{"compound": "SnZr2O6", "space_group": "C2", "method": "PBEsol", "volume [Å³ per atom]": 23.7}
{"compound": "ordered Ga0.5Al1.5O3", "space_group": "Pm", "method": "PBEsol", "calculated band gap [eV]": 2.86, "measured": "Ga0.5Al1.5O3 (alloy, R-3c): band gap = 7.88 eV (film, XPS energy-loss onset)"}
{"compound": "SrMg", "space_group": "Pm-3m", "method": "PBE", "elastic constant C44 [GPa]": 19.30, "Poisson's ratio (Hill average)": 0.253, "longitudinal speed of sound in a polycrystal [km/s]": 3.748, "transverse speed of sound in a polycrystal [km/s]": 2.155, "elastic Debye temperature [K]": 214.4}
{"compound": "TaMo3S6Se2", "space_group": "Pm", "method": "optB86b-vdW", "remark": "doubtful", "density of states within about 0.4 eV of the Fermi level [states/eV per atom]": 0.253}
{"compound": "ω-Ti", "system": "(11-20)-plane biaxial strain: -1.6%", "method": "GFN1-xTB (tight binding)", "volume [Å³ per atom]": 17.9, "measured": "unstrained Ti (P63/mmc): volume = 17.64 Å³/atom (diffraction)"}
{"compound": "delta′-NbN", "space_group": "P63/mmc", "system": "at 15 GPa", "method": "PBE", "lattice constant a [Å]": 2.940, "lattice constant c [Å]": 5.484, "density [g/cm³]": 8.649, "mean distance to the nearest neighbour [Å]": 2.182, "shortest distance from N to its first shell of neighbours [Å]": 2.182, "longest distance from N to its first shell of neighbours [Å]": 2.182, "measured": "NbN (B1 (NaCl), Fm-3m) at ambient pressure: density = 8.43 g/cm³; NbN (δ', anti-NiAs type, P63/mmc) at ambient pressure: a = 2.968, c = 5.535 Å (nominal formula, NbNx)"}
{"compound": "HfSi2N4", "space_group": "Cc", "method": "GLLB-SC", "calculated smallest direct gap [eV]": 3.916}
{"compound": "InGaPAs", "space_group": "P3m1", "system": "(0001)-plane biaxial strain: +3%", "method": "SevenNet-l3i5 (machine-learned potential)", "volume [Å³ per atom]": 26.2}
{"compound": "Ag3Cu3Sn2", "space_group": "Pm", "method": "PBEsol", "formation energy [eV per atom]": 0.02}
{"compound": "ordered Zr0.5Ti0.5N", "space_group": "P4/mmm", "system": "+1.5% uniaxial deformation along [001]", "method": "PBEsol", "density of states within about 0.2 eV of the Fermi level [states/eV per atom]": 0.429, "mean Fermi velocity [10⁵ m/s]": 7.152}
{"compound": "Sc4InAl2GaN8", "space_group": "P2/m", "method": "r²SCAN+rVV10", "hole mass (harmonic mean over directions) [m_e]": 0.324}
{"compound": "B2 CoAl", "space_group": "Pm-3m", "method": "PBE", "density of states within about 0.2 eV of the Fermi level [states/eV per atom]": 0.447, "mean Fermi velocity [10⁵ m/s]": 3.081, "Drude plasma energy (mean over directions) [eV]": 3.949, "resistivity times mean free path, ρλ (mean over directions) [10⁻¹⁶ Ω m²]": 17.30}